First-principles data

According to r2SCAN, PtIn2 (Fm-3m) has a volume of 22 Å³ per atom. Experiment gives it a volume of 21.48 Å³/atom (diffraction). According to PBEsol, TiMo2Al (P4/mmm) has a density of states within about 0.2 eV of the Fermi level of 0.702 states/eV per atom, a mean Fermi velocity of 3.891 10⁵ m/s, a shear modulus (Hill average) of 76.86 GPa, a Young's modulus (Hill average) of 200.2 GPa, an elastic constant C11 of 242.6 GPa and an elastic constant C12 of 145.4 GPa. According to r2SCAN, B2 W0.5Mo0.5 has an electron-phonon coupling constant λ of 0.345 and an electrons' mean free path at 300 K of 14.56 nm. According to EAM (force field), Ta2Ag (P-3m1) (on the lattice of Mo2Ag) (remark: without LO-TO splitting) has a top optical phonon of 189 cm⁻¹.